Relaxed structures from a DFT study of Cu on Sc's site in Sc2O3 (Ia-3)

They can include metastable forms and reference structures, such as a clean host or a free molecule. Learned potentials proposed many of the starting structures, and made any amorphous part.

A periodic cell (CuO48Sc31, charge +2), relaxed in HSE06 with forces of up to 0.14 eV/Å left:
80
Lattice="0 0 -9.8336 0 9.8336 0 9.8336 0 0" pbc="T T T"
Cu 0.005 0.006 -9.828
Sc 4.923 0.006 -9.827
Sc 7.306 2.14 -9.825
Sc 2.472 2.815 -9.775
Sc 0.006 4.923 -9.828
Sc 4.923 4.923 -9.828
Sc 2.539 7.706 -9.83
O 8.585 8.686 -9.004
O 3.547 1.308 -8.892
O 6.305 3.65 -8.878
O 1.407 6.24 -8.883
O 1.226 9.016 -8.661
O 8.819 1.492 -8.463
O 0.938 3.553 -8.517
O 8.552 5.945 -8.454
O 5.869 6.339 -8.549
O 3.938 8.465 -8.524
O 6.212 0.954 -8.433
O 3.619 3.983 -8.441
Sc 0.026 7.398 -7.759
Sc 4.927 2.482 -7.704
Sc 2.816 0.058 -7.373
Sc 2.121 4.955 -7.362
Sc 7.034 4.952 -7.365
Sc 7.721 9.817 -7.359
Sc 0.071 2.531 -6.959
Sc 4.906 7.379 -7.016
O 1.301 0.939 -6.286
O 8.563 4.001 -6.301
O 3.631 5.872 -6.296
O 6.213 8.901 -6.309
O 3.974 1.395 -6.204
O 5.872 3.549 -6.205
O 0.947 6.34 -6.211
O 8.895 8.456 -6.24
O 8.449 1.304 -5.913
O 6.301 6.224 -5.859
O 3.512 8.563 -5.856
O 1.409 3.641 -5.834
Sc 0.006 0.006 -4.911
Sc 4.922 0.006 -4.911
Sc 2.482 2.115 -4.889
Sc 7.373 2.817 -4.92
Sc 0.005 4.923 -4.911
Sc 4.923 4.923 -4.911
Sc 2.472 7.029 -4.901
Sc 7.364 7.731 -4.934
O 6.333 1.283 -3.966
O 3.544 3.622 -3.963
O 8.436 6.205 -3.987
O 1.396 8.542 -3.909
O 0.95 1.39 -3.582
O 8.899 3.505 -3.611
O 3.973 6.297 -3.617
O 5.871 8.451 -3.617
O 3.632 0.946 -3.512
O 6.215 3.975 -3.526
O 1.283 5.845 -3.521
O 8.545 8.907 -3.535
Sc 9.775 7.315 -2.863
Sc 4.939 2.468 -2.806
Sc 2.124 0.029 -2.463
Sc 2.811 4.894 -2.456
Sc 7.725 4.89 -2.46
Sc 7.029 9.788 -2.449
Sc 9.819 2.448 -2.063
Sc 4.917 7.364 -2.118
O 1.294 3.901 -1.368
O 6.226 5.862 -1.381
O 1.028 8.352 -1.36
O 3.634 8.893 -1.388
O 5.907 1.381 -1.298
O 3.976 3.506 -1.273
O 8.907 6.293 -1.305
O 8.619 0.829 -1.16
O 8.438 3.605 -0.938
O 3.54 6.196 -0.943
O 6.298 8.538 -0.93
O 1.26 1.159 -0.818
Sc 7.372 7.031 -0.046

A periodic cell (CuO48Sc31, charge -2), relaxed in HSE06:
80
Lattice="0 0 -9.8336 0 9.8336 0 9.8336 0 0" pbc="T T T"
Sc 7.388 7.036 -9.809
Sc 2.43 7.736 -9.831
Cu 0.431 0.443 -9.401
O 3.531 1.297 -8.885
O 6.296 3.619 -8.903
O 1.384 6.191 -8.894
O 8.276 8.435 -8.72
O 8.791 1.496 -8.479
O 0.948 3.531 -8.537
O 5.847 6.286 -8.533
O 4.02 8.456 -8.53
O 6.19 0.939 -8.45
O 3.629 3.982 -8.443
O 8.539 5.8 -8.449
O 1.354 8.792 -8.339
Sc 4.922 2.452 -7.739
Sc 9.799 7.412 -7.748
Sc 7.735 0.003 -7.404
Sc 2.094 4.923 -7.382
Sc 7.019 4.899 -7.387
Sc 2.814 9.821 -7.38
Sc 9.821 2.455 -7.019
Sc 4.934 7.385 -7.018
O 1.297 0.948 -6.303
O 8.534 3.982 -6.289
O 3.629 5.854 -6.309
O 6.211 8.9 -6.288
O 3.981 1.391 -6.205
O 5.854 3.526 -6.204
O 0.931 6.297 -6.215
O 8.906 8.451 -6.168
O 1.391 3.629 -5.852
O 6.311 6.206 -5.855
O 3.544 8.535 -5.852
O 8.456 1.304 -5.814
Sc 9.832 0.001 -4.91
Sc 2.452 2.094 -4.911
Sc 7.385 2.815 -4.899
Sc 4.919 4.92 -4.915
Sc 9.832 4.923 -4.917
Sc 2.447 7.019 -4.935
Sc 7.385 7.738 -4.907
Sc 4.917 9.832 -4.911
O 6.285 1.301 -3.986
O 3.526 3.629 -3.979
O 8.439 6.202 -3.982
O 1.384 8.539 -4.035
O 0.939 1.385 -3.643
O 8.9 3.545 -3.622
O 3.978 6.311 -3.627
O 5.852 8.44 -3.631
O 3.619 0.931 -3.538
O 6.206 3.979 -3.523
O 1.301 5.848 -3.549
O 8.543 8.886 -3.518
Sc 4.899 2.447 -2.814
Sc 0.025 7.388 -2.797
Sc 7.037 0.025 -2.445
Sc 2.814 4.934 -2.448
Sc 7.738 4.926 -2.448
Sc 2.087 9.799 -2.424
Sc 0.002 2.43 -2.097
Sc 4.926 7.386 -2.096
O 8.435 1.113 -1.555
O 1.303 4.019 -1.377
O 6.202 5.852 -1.394
O 1.115 8.276 -1.4
O 3.665 8.906 -1.383
O 5.8 1.385 -1.293
O 3.982 3.544 -1.299
O 8.886 6.316 -1.291
O 1.498 1.353 -1.043
O 8.45 3.665 -0.928
O 3.546 6.211 -0.934
O 6.316 8.543 -0.947
Sc 7.411 2.088 -0.034
Sc 2.454 2.815 -0.013
Sc 0 4.923 -0.002
Sc 4.922 4.918 -0.002
Sc 4.922 9.832 0.001

A periodic cell (CuO48Sc31, charge +2), relaxed in DD-RSH-CAM with forces of up to 0.12 eV/Å left:
80
Lattice="0 0 -9.8336 0 9.8336 0 9.8336 0 0" pbc="T T T"
Cu 0.007 0.008 -9.826
Sc 4.924 0.006 -9.826
Sc 7.375 2.091 -9.813
Sc 2.482 2.83 -9.762
Sc 0.008 4.923 -9.83
Sc 4.923 4.922 -9.829
O 8.6 8.633 -9.029
O 3.568 1.313 -8.891
O 6.325 3.628 -8.882
O 1.389 6.262 -8.884
O 9.039 1.247 -8.62
O 5.865 6.326 -8.552
O 1.213 9.04 -8.587
O 0.942 3.568 -8.52
O 8.544 5.939 -8.458
O 3.904 8.469 -8.532
O 6.262 0.95 -8.443
O 3.627 3.984 -8.439
Sc 4.947 2.479 -7.715
Sc 0.02 7.376 -7.742
Sc 2.83 0.072 -7.351
Sc 2.119 4.948 -7.355
Sc 7.035 4.946 -7.366
Sc 7.754 9.823 -7.364
Sc 0.071 2.481 -7.003
Sc 4.902 7.38 -7.024
O 1.313 0.942 -6.265
O 8.563 3.979 -6.317
O 3.62 5.877 -6.284
O 6.217 8.896 -6.313
O 3.983 1.395 -6.207
O 5.877 3.55 -6.214
O 0.951 6.325 -6.207
O 8.897 8.456 -6.249
O 8.467 1.303 -5.929
O 1.394 3.627 -5.851
O 6.294 6.226 -5.863
O 3.517 8.563 -5.855
Sc 0.004 0.007 -4.911
Sc 4.923 0.006 -4.91
Sc 2.478 2.119 -4.886
Sc 7.379 2.812 -4.932
Sc 0.004 4.924 -4.911
Sc 4.922 4.921 -4.911
Sc 2.466 7.035 -4.888
Sc 7.366 7.728 -4.938
O 6.327 1.283 -3.968
O 3.549 3.62 -3.957
O 8.449 6.221 -3.97
O 1.376 8.545 -3.894
O 0.95 1.389 -3.572
O 8.896 3.52 -3.616
O 3.97 6.296 -3.609
O 5.862 8.45 -3.613
O 8.533 8.901 -3.555
O 3.626 0.951 -3.509
O 6.226 3.971 -3.538
O 1.283 5.865 -3.506
Sc 4.945 2.467 -2.8
Sc 9.777 7.362 -2.817
Sc 2.091 0.021 -2.457
Sc 2.811 4.902 -2.454
Sc 7.729 4.896 -2.467
Sc 7.016 9.777 -2.472
Sc 9.823 2.469 -2.079
Sc 4.896 7.365 -2.105
O 1.303 3.905 -1.366
O 6.221 5.863 -1.384
O 3.585 8.898 -1.376
O 5.939 1.376 -1.291
O 3.979 3.517 -1.271
O 8.901 6.279 -1.3
O 8.633 0.805 -1.234
O 0.804 8.6 -1.2
O 8.457 3.584 -0.936
O 3.52 6.218 -0.938
O 6.278 8.533 -0.933
O 1.247 1.214 -0.794
Sc 7.362 7.017 -0.056
Sc 2.469 7.754 -0.011

A periodic cell (CuO48Sc31, charge +2), relaxed in DD-RSH-CAM with forces of up to 0.24 eV/Å left:
80
Lattice="0 0 -9.8336 0 9.8336 0 9.8336 0 0" pbc="T T T"
Sc 4.933 0.001 -9.816
Sc 0.011 4.909 -9.811
Sc 4.92 4.963 -9.822
Sc 2.457 7.779 -9.821
Sc 7.309 2.19 -9.72
Sc 2.545 2.851 -9.743
Cu 9.805 9.771 -9.703
O 3.552 1.314 -8.887
O 6.308 3.656 -8.857
O 1.379 6.238 -8.901
O 8.517 8.57 -8.942
O 8.929 1.318 -8.632
O 0.964 3.547 -8.533
O 8.547 5.872 -8.463
O 5.875 6.336 -8.538
O 3.939 8.473 -8.537
O 1.236 8.965 -8.468
O 6.213 0.975 -8.414
O 3.631 3.993 -8.431
Sc 4.918 2.477 -7.68
Sc 0.007 7.376 -7.73
Sc 2.799 0.029 -7.36
Sc 2.108 4.947 -7.353
Sc 7.741 9.83 -7.376
Sc 7.034 4.959 -7.347
Sc 0.029 2.461 -7.033
Sc 4.907 7.388 -7.023
O 1.296 0.957 -6.278
O 8.549 3.977 -6.309
O 3.625 5.871 -6.287
O 6.211 8.898 -6.312
O 3.962 1.401 -6.208
O 5.868 3.553 -6.199
O 0.95 6.317 -6.206
O 8.89 8.457 -6.214
O 8.461 1.3 -5.9
O 1.387 3.635 -5.856
O 6.301 6.229 -5.851
O 3.518 8.555 -5.857
Sc 4.913 0.014 -4.942
Sc 9.83 0.008 -4.927
Sc 2.471 2.134 -4.91
Sc 7.373 2.812 -4.939
Sc 0.008 4.934 -4.928
Sc 4.922 4.93 -4.905
Sc 2.468 7.022 -4.904
Sc 7.366 7.729 -4.935
O 6.303 1.292 -3.978
O 3.554 3.627 -3.952
O 8.459 6.238 -3.955
O 1.379 8.528 -3.935
O 0.961 1.383 -3.598
O 8.901 3.544 -3.631
O 3.968 6.294 -3.607
O 5.844 8.445 -3.635
O 3.645 0.959 -3.527
O 6.231 3.977 -3.537
O 1.286 5.859 -3.498
O 8.536 8.928 -3.514
Sc 4.951 2.481 -2.801
Sc 9.8 7.38 -2.805
Sc 2.822 4.907 -2.456
Sc 7.722 4.918 -2.465
Sc 2.149 9.814 -2.541
Sc 6.95 9.776 -2.508
Sc 0.001 2.517 -2.182
Sc 4.902 7.366 -2.1
O 8.674 0.718 -1.44
O 1.321 3.832 -1.38
O 6.227 5.863 -1.373
O 3.616 8.901 -1.385
O 5.994 1.395 -1.274
O 4.008 3.535 -1.261
O 8.93 6.277 -1.291
O 0.879 8.671 -1.205
O 8.46 3.535 -0.964
O 1.337 1.17 -0.872
O 3.518 6.225 -0.931
O 6.281 8.537 -0.942
Sc 7.385 7.029 -0.019

A periodic cell (CuO48Sc31, charge +1, net moment 3 μB), relaxed in DD-RSH-CAM:
80
Lattice="0 0 -9.8336 0 9.8336 0 9.8336 0 0" pbc="T T T"
Sc 7.413 2.118 -9.778
Sc 2.456 2.837 -9.791
Sc 9.827 4.93 -9.83
Cu 0.002 9.752 -9.751
O 8.513 8.563 -8.964
O 3.521 1.298 -8.945
O 6.315 3.62 -8.896
O 1.382 6.226 -8.897
O 8.952 1.302 -8.559
O 5.859 6.308 -8.558
O 3.956 8.467 -8.552
O 6.22 0.947 -8.454
O 0.937 3.549 -8.541
O 3.611 3.97 -8.465
O 8.537 5.881 -8.463
O 1.254 8.949 -8.505
Sc 0.005 7.381 -7.755
Sc 4.922 2.462 -7.736
Sc 2.799 0.015 -7.392
Sc 2.1 4.929 -7.368
Sc 7.024 4.93 -7.382
Sc 7.752 9.822 -7.389
Sc 0.017 2.447 -7.03
Sc 4.905 7.377 -7.037
O 1.3 0.939 -6.291
O 8.539 3.967 -6.324
O 3.617 5.861 -6.306
O 6.209 8.887 -6.318
O 3.968 1.381 -6.236
O 5.855 3.535 -6.229
O 0.94 6.312 -6.221
O 8.891 8.448 -6.234
O 8.455 1.291 -5.88
O 1.384 3.62 -5.864
O 6.295 6.211 -5.873
O 3.516 8.544 -5.876
Sc 0 0.002 -4.932
Sc 2.467 2.106 -4.914
Sc 7.368 2.807 -4.947
Sc 4.914 4.915 -4.93
Sc 9.83 4.927 -4.939
Sc 2.457 7.023 -4.92
Sc 7.374 7.717 -4.948
Sc 4.901 9.832 -4.936
O 6.302 1.278 -3.99
O 3.548 3.614 -3.975
O 8.446 6.215 -3.981
O 1.375 8.538 -3.948
O 0.951 1.389 -3.606
O 8.882 3.54 -3.644
O 6.209 3.961 -3.552
O 3.971 6.296 -3.629
O 5.859 8.449 -3.632
O 8.533 8.895 -3.551
O 3.617 0.938 -3.525
O 1.29 5.855 -3.531
Sc 4.937 2.45 -2.813
Sc 9.816 7.369 -2.802
Sc 2.821 4.909 -2.475
Sc 7.709 4.917 -2.479
Sc 2.056 9.809 -2.468
Sc 7.005 9.763 -2.52
Sc 0.012 2.544 -2.15
Sc 4.896 7.368 -2.112
O 1.311 3.94 -1.386
O 6.205 5.86 -1.397
O 3.598 8.906 -1.39
O 8.714 0.887 -1.32
O 6.005 1.375 -1.308
O 3.977 3.505 -1.289
O 8.884 6.278 -1.309
O 0.88 8.476 -1.247
O 8.458 3.606 -0.962
O 3.525 6.211 -0.955
O 6.29 8.534 -0.963
O 1.148 1.212 -0.866
Sc 4.92 4.921 -0.014
Sc 7.379 7.023 -0.029
Sc 2.442 7.747 -0.017
Sc 4.93 9.831 -0.012

A periodic cell (CuO48Sc31, net moment 2 μB), relaxed in DD-RSH-CAM with forces of up to 0.12 eV/Å left:
80
Lattice="0 0 -9.8336 0 9.8336 0 9.8336 0 0" pbc="T T T"
Sc 7.406 2.069 -9.823
Sc 2.444 2.799 -9.817
O 8.513 8.578 -8.969
O 3.553 1.302 -8.894
O 6.308 3.616 -8.895
O 1.381 6.231 -8.898
O 8.968 1.317 -8.58
O 6.23 0.938 -8.456
O 0.941 3.553 -8.536
O 3.622 3.973 -8.451
O 8.538 5.885 -8.459
O 5.863 6.309 -8.547
O 3.946 8.458 -8.542
O 1.255 8.968 -8.517
Sc 0.011 7.404 -7.768
Sc 4.93 2.462 -7.727
Sc 2.797 0.021 -7.389
Sc 2.106 4.928 -7.374
Sc 7.026 4.92 -7.385
Sc 7.761 9.824 -7.408
Sc 0.017 2.448 -7.038
Sc 4.908 7.38 -7.031
O 1.299 0.943 -6.283
O 8.544 3.97 -6.31
O 3.62 5.864 -6.298
O 6.214 8.89 -6.315
O 3.973 1.386 -6.213
O 5.864 3.539 -6.214
O 0.942 6.311 -6.219
O 8.895 8.452 -6.237
O 8.459 1.293 -5.887
O 1.385 3.622 -5.861
O 6.295 6.212 -5.869
O 3.523 8.546 -5.867
Sc -0.001 -0.001 -4.918
Sc 4.917 0 -4.919
Sc 2.462 2.106 -4.906
Sc 7.378 2.802 -4.928
Sc 0 4.916 -4.918
Sc 4.915 4.917 -4.92
Sc 2.453 7.028 -4.912
Sc 7.369 7.729 -4.933
O 6.309 1.287 -3.971
O 3.537 3.622 -3.969
O 8.446 6.211 -3.979
O 1.374 8.538 -3.952
O 0.936 1.383 -3.603
O 8.888 3.521 -3.621
O 3.968 6.294 -3.623
O 5.857 8.447 -3.625
O 8.532 8.89 -3.555
O 3.616 0.943 -3.524
O 6.213 3.969 -3.541
O 1.287 5.864 -3.528
Sc 4.924 2.452 -2.809
Sc 9.813 7.386 -2.8
Sc 2.802 4.911 -2.454
Sc 7.728 4.905 -2.464
Sc 2.067 0.01 -2.432
Sc 7.034 9.812 -2.449
Sc 9.82 2.429 -2.072
Sc 4.902 7.372 -2.108
O 1.292 3.948 -1.378
O 6.21 5.859 -1.389
O 3.598 8.896 -1.384
O 8.576 0.865 -1.321
O 5.884 1.375 -1.296
O 3.969 3.524 -1.291
O 8.89 6.282 -1.303
O 0.865 8.514 -1.259
O 1.318 1.255 -0.869
O 8.45 3.6 -0.941
O 3.521 6.216 -0.945
O 6.28 8.532 -0.944
Cu 9.832 -0.001 -0.003
Sc 4.915 4.918 -0.002
Sc 9.831 4.917 -0.003
Sc 7.387 7.034 -0.022
Sc 2.426 7.763 -0.014
Sc 4.915 9.832 -0.003

A periodic cell (CuO48Sc31, charge -1, net moment 1 μB), relaxed in DD-RSH-CAM with forces of up to 0.15 eV/Å left:
80
Lattice="0 0 -9.8336 0 9.8336 0 9.8336 0 0" pbc="T T T"
Sc 7.394 2.094 -9.813
O 3.53 1.297 -8.891
O 6.288 3.627 -8.89
O 1.38 6.213 -8.899
O 8.45 8.57 -8.902
O 0.945 3.54 -8.539
O 3.616 3.973 -8.455
O 8.539 5.869 -8.456
O 5.861 6.306 -8.543
O 3.978 8.454 -8.54
O 1.285 8.911 -8.497
O 6.178 0.933 -8.449
O 8.77 1.513 -8.442
Sc 0 7.424 -7.768
Sc 4.91 2.456 -7.73
Sc 7.742 0.024 -7.402
Sc 2.098 4.923 -7.384
Sc 7.022 4.92 -7.382
Sc 2.787 9.83 -7.406
Sc 9.811 2.464 -7.022
Sc 4.918 7.385 -7.03
O 1.29 0.947 -6.304
O 8.53 3.989 -6.287
O 3.623 5.858 -6.306
O 6.211 8.895 -6.298
O 3.964 1.384 -6.213
O 5.857 3.534 -6.211
O 0.939 6.309 -6.226
O 8.893 8.461 -6.22
O 1.388 3.632 -5.855
O 6.298 6.214 -5.863
O 3.535 8.54 -5.869
O 8.454 1.294 -5.816
Sc 4.917 0.001 -4.92
Sc 9.833 0 -4.918
Sc 2.45 2.1 -4.912
Sc 7.38 2.808 -4.907
Sc -0.001 4.916 -4.919
Sc 4.917 4.917 -4.92
Sc 2.452 7.024 -4.933
Sc 7.381 7.735 -4.926
O 6.297 1.294 -3.969
O 3.536 3.62 -3.976
O 8.444 6.201 -3.984
O 1.379 8.537 -4.022
O 0.938 1.373 -3.619
O 8.892 3.524 -3.613
O 1.3 5.846 -3.551
O 3.974 6.298 -3.627
O 5.866 8.45 -3.624
O 3.62 0.938 -3.541
O 6.208 3.975 -3.532
O 8.541 8.887 -3.534
Sc 4.915 2.446 -2.808
Sc 0.019 7.371 -2.817
Sc 2.806 4.911 -2.457
Sc 7.735 4.91 -2.455
Sc 7.044 0.003 -2.433
Sc 2.089 9.812 -2.438
Sc 9.83 2.408 -2.07
Sc 4.922 7.377 -2.108
O 1.291 3.964 -1.381
O 6.215 5.859 -1.385
O 1.06 8.323 -1.393
O 3.651 8.899 -1.391
O 8.547 0.919 -1.341
O 5.853 1.378 -1.297
O 3.971 3.528 -1.296
O 8.888 6.293 -1.3
O 3.542 6.204 -0.95
O 1.381 1.263 -0.939
O 8.45 3.619 -0.94
O 6.301 8.536 -0.947
Sc 2.438 2.785 -0.006
Sc 4.916 4.917 -0.002
Sc 9.831 4.916 -0.002
Sc 7.393 7.046 0
Sc 2.44 7.738 -0.024
Sc 4.915 9.832 -0.002
Cu 9.831 9.829 -0.005

A periodic cell (CuO48Sc31, charge -2), relaxed in DD-RSH-CAM with forces of up to 0.13 eV/Å left:
80
Lattice="0 0 -9.8336 0 9.8336 0 9.8336 0 0" pbc="T T T"
Sc 4.921 0.001 -9.832
Sc 7.388 7.039 -9.81
Sc 2.429 7.732 -9.829
Cu 0.352 0.356 -9.48
O 3.527 1.299 -8.88
O 6.289 3.616 -8.9
O 1.384 6.184 -8.894
O 8.289 8.438 -8.719
O 6.185 0.939 -8.45
O 8.775 1.503 -8.468
O 0.953 3.527 -8.535
O 8.538 5.804 -8.456
O 5.854 6.28 -8.529
O 4.021 8.461 -8.527
O 3.629 3.98 -8.447
O 1.366 8.776 -8.331
Sc 4.919 2.448 -7.738
Sc 9.808 7.411 -7.74
Sc 7.732 0.005 -7.405
Sc 2.095 4.919 -7.385
Sc 7.024 4.9 -7.389
Sc 2.814 9.819 -7.377
Sc 9.818 2.457 -7.02
Sc 4.937 7.387 -7.021
O 1.299 0.953 -6.306
O 8.531 3.981 -6.281
O 3.624 5.859 -6.301
O 6.218 8.901 -6.28
O 3.98 1.387 -6.204
O 5.859 3.532 -6.209
O 0.933 6.29 -6.218
O 8.907 8.455 -6.167
O 1.387 3.63 -5.853
O 6.305 6.212 -5.858
O 3.553 8.531 -5.853
O 8.46 1.307 -5.812
Sc 0 0.002 -4.912
Sc 4.919 0 -4.911
Sc 2.448 2.095 -4.915
Sc 7.387 2.813 -4.897
Sc -0.001 4.923 -4.915
Sc 4.919 4.919 -4.915
Sc 2.445 7.024 -4.933
Sc 7.39 7.74 -4.907
O 6.279 1.304 -3.98
O 3.532 3.625 -3.975
O 8.446 6.207 -3.977
O 1.377 8.538 -4.029
O 0.939 1.384 -3.649
O 8.901 3.554 -3.616
O 1.304 5.854 -3.554
O 3.976 6.306 -3.622
O 5.856 8.446 -3.627
O 3.615 0.933 -3.544
O 6.211 3.976 -3.528
O 8.54 8.884 -3.519
Sc 4.899 2.445 -2.81
Sc 0.024 7.389 -2.795
Sc 7.038 0.024 -2.446
Sc 2.813 4.937 -2.446
Sc 7.739 4.927 -2.443
Sc 2.093 9.807 -2.422
Sc 0.005 2.43 -2.103
Sc 4.927 7.391 -2.093
O 8.436 1.116 -1.547
O 1.306 4.022 -1.373
O 6.207 5.857 -1.388
O 1.114 8.289 -1.395
O 3.666 8.908 -1.379
O 5.803 1.378 -1.296
O 3.981 3.554 -1.302
O 8.884 6.314 -1.293
O 1.502 1.366 -1.058
O 8.455 3.667 -0.926
O 3.553 6.218 -0.932
O 6.314 8.541 -0.949
Sc 7.41 2.094 -0.027
Sc 2.457 2.814 -0.015
Sc 0.002 4.922 0.001
Sc 4.923 4.919 0

A periodic cell (CuO48Sc31, charge +2), relaxed in HSE06 with forces of up to 0.16 eV/Å left:
80
Lattice="0 0 -9.8336 0 9.8336 0 9.8336 0 0" pbc="T T T"
Sc 2.511 2.825 -9.761
Sc 0.013 4.911 -9.811
Sc 4.917 4.946 -9.824
Sc 2.475 7.758 -9.813
Sc 4.929 9.828 -9.812
Sc 7.323 2.168 -9.739
Cu 0.002 9.799 -9.747
O 3.546 1.3 -8.89
O 6.317 3.645 -8.869
O 1.39 6.229 -8.895
O 8.529 8.585 -8.945
O 8.945 1.322 -8.632
O 0.952 3.542 -8.534
O 8.549 5.883 -8.456
O 5.872 6.334 -8.543
O 3.946 8.46 -8.532
O 1.255 8.948 -8.462
O 6.217 0.964 -8.415
O 3.631 3.984 -8.433
Sc 4.92 2.475 -7.689
Sc 0.013 7.372 -7.727
Sc 2.81 0.034 -7.353
Sc 7.751 0.001 -7.37
Sc 2.116 4.939 -7.355
Sc 7.035 4.952 -7.352
Sc 0.033 2.465 -7.028
Sc 4.912 7.383 -7.017
O 1.297 0.951 -6.285
O 8.556 3.98 -6.318
O 3.632 5.869 -6.294
O 6.212 8.902 -6.318
O 3.969 1.401 -6.203
O 5.866 3.548 -6.201
O 0.95 6.321 -6.201
O 8.893 8.45 -6.205
O 8.459 1.3 -5.895
O 1.392 3.634 -5.855
O 3.514 8.559 -5.852
O 6.311 6.225 -5.849
Sc 0.005 0.013 -4.923
Sc 4.913 0.011 -4.931
Sc 2.473 2.132 -4.906
Sc 7.375 2.815 -4.935
Sc 0.008 4.931 -4.926
Sc 4.923 4.93 -4.908
Sc 2.468 7.028 -4.899
Sc 7.361 7.734 -4.933
O 6.303 1.294 -3.983
O 3.548 3.631 -3.958
O 8.453 6.242 -3.961
O 1.378 8.534 -3.927
O 0.962 1.395 -3.609
O 8.902 3.542 -3.635
O 3.971 6.301 -3.611
O 5.841 8.438 -3.634
O 3.64 0.954 -3.513
O 6.224 3.98 -3.53
O 1.282 5.86 -3.496
O 8.54 8.94 -3.492
Sc 4.94 2.479 -2.805
Sc 9.799 7.37 -2.81
Sc 2.82 4.91 -2.457
Sc 7.726 4.912 -2.47
Sc 2.131 9.831 -2.5
Sc 6.943 9.788 -2.501
Sc 0.016 2.509 -2.162
Sc 4.902 7.364 -2.099
O 8.627 0.798 -1.475
O 1.315 3.879 -1.384
O 6.226 5.857 -1.379
O 3.613 8.895 -1.377
O 5.968 1.4 -1.272
O 3.999 3.521 -1.264
O 8.93 6.284 -1.289
O 0.867 8.614 -1.198
O 8.455 3.55 -0.956
O 1.318 1.207 -0.893
O 3.519 6.215 -0.929
O 6.287 8.538 -0.932
Sc 7.38 7.023 -0.028

A periodic cell (CuO48Sc31, charge +2), relaxed in DD-RSH-CAM:
80
Lattice="0 0 -9.8336 0 9.8336 0 9.8336 0 0" pbc="T T T"
Sc 4.91 0.001 -9.822
Sc 2.462 2.791 -9.818
Sc 0.008 4.908 -9.832
Sc 4.918 4.913 -9.821
Sc 2.554 7.639 -9.806
O 3.556 1.296 -8.868
O 6.287 3.645 -8.887
O 1.402 6.206 -8.858
O 8.671 8.689 -8.944
O 1.146 8.918 -8.59
O 6.254 0.949 -8.453
O 8.744 1.651 -8.46
O 0.945 3.517 -8.522
O 8.533 5.92 -8.453
O 5.86 6.335 -8.541
O 3.888 8.46 -8.5
O 3.623 3.971 -8.443
Sc 4.934 2.48 -7.714
Sc 0.005 7.31 -7.692
Sc 2.139 4.92 -7.359
Sc 7.021 4.938 -7.364
Sc 2.837 0.072 -7.322
Sc 7.72 9.811 -7.317
Sc 4.904 7.369 -7.005
Sc 0.062 2.544 -6.937
O 1.3 0.942 -6.294
O 8.553 4.002 -6.285
O 3.627 5.872 -6.284
O 6.218 8.898 -6.303
O 3.981 1.386 -6.202
O 5.873 3.547 -6.207
O 0.959 6.313 -6.192
O 8.882 8.443 -6.215
O 8.458 1.299 -5.914
O 6.291 6.225 -5.858
O 1.411 3.64 -5.833
O 3.53 8.563 -5.836
Sc 4.935 0.003 -4.896
Sc 2.479 2.124 -4.894
Sc 7.372 2.818 -4.912
Sc 0.009 4.912 -4.902
Sc 4.924 4.924 -4.908
Sc 2.48 7.028 -4.89
Sc 7.36 7.724 -4.914
Sc 0.01 9.832 -4.896
O 6.324 1.293 -3.965
O 3.546 3.624 -3.966
O 8.435 6.194 -3.993
O 1.393 8.542 -3.89
O 0.956 1.393 -3.623
O 8.896 3.519 -3.619
O 3.977 6.296 -3.605
O 5.872 8.458 -3.604
O 3.637 0.957 -3.525
O 6.217 3.975 -3.529
O 1.293 5.844 -3.538
O 8.544 8.892 -3.533
Sc 9.778 7.303 -2.892
Sc 4.927 2.476 -2.809
Sc 2.162 0.078 -2.472
Sc 2.813 4.897 -2.455
Sc 7.724 4.903 -2.467
Sc 7.043 9.829 -2.438
Sc 9.83 2.456 -2.088
Sc 4.928 7.369 -2.115
O 1.295 3.956 -1.36
O 6.232 5.868 -1.374
O 1.077 8.22 -1.375
O 3.614 8.868 -1.372
O 8.544 0.958 -1.301
O 5.829 1.366 -1.301
O 3.977 3.526 -1.283
O 8.906 6.316 -1.302
O 1.362 1.238 -0.933
O 8.442 3.645 -0.949
O 3.558 6.194 -0.936
O 6.319 8.542 -0.897
Cu 0.006 0.101 -0.099
Sc 7.279 2.164 -0.076
Sc 7.37 6.999 -0.05
